* tetragonal Ag1 Eu1 Ga3 (space group I4mm): GGA-PBEsol (remark: not the ground state) cell volume per atom 19.9 A^3/atom
* tetragonal Al5 Hf1 Ni2 (space group I4/mmm): r²SCAN+rVV10 cell volume per atom 14.2 A^3/atom
* monoclinic Ag3 Fr4 Na1 S4 (space group C2/m), pressurized to 1 GPa: r²SCAN cell volume per atom 33.7 A^3/atom
* triclinic Pb1 Pt3 Sb1 Zn1 (space group P1): SevenNet-l3i5 (machine-learned potential) (remark: doubtful: it relaxed to a cell whose proportions differ from the given one's by over 8%) cell volume per atom 20.2 A^3/atom
* Ba3In2As2P2 (space group Cm): r²SCAN cell volume per atom 31.0 A^3/atom
* rhombohedral F6 Hg1 Ir1 (space group R$\bar{3}$): r²SCAN cell volume per atom 14.3 A^3/atom
* trigonal Ba3 Bi4 Cu2 Mg2 (space group P$\bar{3}$m1): vdW-DF3-opt2 cell volume per atom 31.7 A^3/atom
* infinite-layer SrCuO2 (space group P4/mmm), -0.75% uniaxial strain along [001]: CHGNet 0.3.0 (machine-learned potential) cell volume per atom 13.5 A^3/atom
* monoclinic As2 Nb1 Ta1 (space group Cm): PET-OMAD-S (machine-learned potential) cell volume per atom 17.5 A^3/atom
* trigonal As2 Ca1 Ce1 Pd2 (space group P$\bar{3}$m1): GGA-PBEsol cell volume per atom 20.2 A^3/atom
* triclinic C$_6$H$_{16}$Cu$_2$N$_2$O$_{12}$ (space group P$\bar{1}$), pressurized to 1.5 GPa: rVV10 cell volume per atom 8.6 A^3/atom [experimental value: C6H16Cu2N2O12 (P-1) at ambient pressure: volume 9.22 Å³/atom (293 K, diffraction)]
* CaAuP (space group P63/mmc): SCAN cell volume per atom 20.4 A^3/atom [experimental value: volume 20.47 Å³/atom (diffraction)]
* monoclinic Mn2 V6 Zr1 (space group C2/m): r²SCAN cell volume per atom 13.5 A^3/atom
* monoclinic Pt1 S6 Sn2 (space group C2/m), -1% (001) biaxial strain: PET-OMat-S+D3(BJ) (machine-learned potential) cell volume per atom 20.5 A^3/atom
* NiPdIn2 (space group Pmm2), +1% biaxial strain in the (001) plane: r²SCAN cell volume per atom 16.5 A^3/atom
* KRb3Li4Te4 (space group I4mm), -0.5% biaxial strain in the (001) plane: GGA-PBEsol cell volume per atom 30.6 A^3/atom